First-principles data

Formula & Symmetry & Case & observed & Method & Calculated band gap [eV] \\
\hline
orthorhombic YInN$_2$ & Pmn2$_1$ & - & - & TPSSh & 1.8 \\
rhombohedral BiAs$_3$S$_2$Te$_4$ & R3m & - & - & HSE06+D3(BJ) & 0.6 \\
rhombohedral Cd$_6$ZnS$_7$ & R3m & - & - & LDA & 0.9 \\
hexagonal Sc$_2$N & P6$_3$mc & - & - & HSE12 & 0.0 \\
trigonal ordered PbHg$_{0.5}$Zn$_{0.5}$S$_2$ & P3m1 & - & - & HISS & 1.4 \\
hexagonal KSrCO$_3$F & P$\bar{6}$m2 & - & optical gap = 6.36 eV (single crystal, UV transmission cut-off wavelength) & PBEsol & 4.2 \\
Mn3InC & Pm-3m & - & - & LDA & 0.0 \\
orthorhombic B$_3$N$_2$P & Imm2 & (100) in-plane biaxial strain of -0.5% & - & HSE06 & 1.7 \\
AgRhCo4Al6 & I4/mmm & - & - & HSE06 & 0.0 \\
CaPdNiP2 & I-4m2 & +3.6% uniaxial strain along [001], other dimensions held & - & HSE06 & 0.0 \\
hexagonal RbH & P6$_3$/mmc & cell parameters taken from CsH & unstrained RbH (Fm-3m): band gap = 4.91 eV (powder, optical transmission) & RS-DDH & 5.4 \\
trigonal GeSn$_6$C & P3m1 & - & - & HSE03 & 0.0 \\
MgLiVO4 & Cmcm & - & band gap = 3.43 eV (powder, UV-Vis diffuse reflectance) & HSE06 & 5.2 \\
B5N2P2As & I-4m2 & at 7.5 GPa & - & B3PW91 & 1.5 \\
SrMgPd2Zn & I-4m2 & - & - & PBEsol & 0.0 \\
rhombohedral BaSrNF & R3m & - & - & HSE06 & 2.8 \\